{"formula": "rosiaite (PbSb2O6)", "xc": "DFT-PBEsol", "average volume per atom [Å³/atom]": 14.6, "experiment": "volume = 14.49 Å³/atom (diffraction)"}
{"formula": "ordered Ge0.2Si0.8", "sg": "C2/m", "xc": "DFT-PBEsol", "average volume per atom [Å³/atom]": 20.9}
{"formula": "La2BiGaBr3", "sg": "P4/mmm", "xc": "PET-OMAD-S (machine-learned potential)", "average volume per atom [Å³/atom]": 32.4}
{"formula": "SbGaSe2Te", "sg": "R3m", "xc": "PBE+D3(BJ)", "average volume per atom [Å³/atom]": 25.1}